barium lanthanum copper germanide (BaLaCu$_{2}$Ge$_{2}$) (P$\bar{3}$m1) / r²SCAN / out-of-plane (c-axis) ρλ product 181.2 10⁻¹⁶ Ω m²
Pd5AgSi (P4/mmm) / optB88-vdW / formation energy -0.31 eV/atom
WPt$_{2}$In intermetallic (P4/mmm) / HSE / frequency of the lowest Γ-point optical mode (negative values denote imaginary frequencies) 76.60 cm⁻¹
barium zirconium iron oxide (Ba$_{2}$ZrFeO$_{6}$) (Fm$\bar{3}$m) / HSE / theoretical band gap E$_{g}$ 0.00 eV
Cs2BeO2 (I4/mmm) / HSE / mean atomic volume 24.7 A^3/atom
Hg$_{3}$ZnS$_{3}$Te (Pm), in the Cd$_{3}$ZnS$_{3}$Te lattice / HISS / theoretical band gap E$_{g}$ 0.97 eV
Pb2Sb2O7 (C2/m) / SOGGA / mean atomic volume 18.3 A^3/atom [measured: Pb2Sb2O7 (Fd-3m): volume = 12.78 Å³/atom (diffraction)]
indium manganese vanadium hydride (InMnVH$_{6}$) (P312) / LDA+U / net spin moment 0.11 μ_B/atom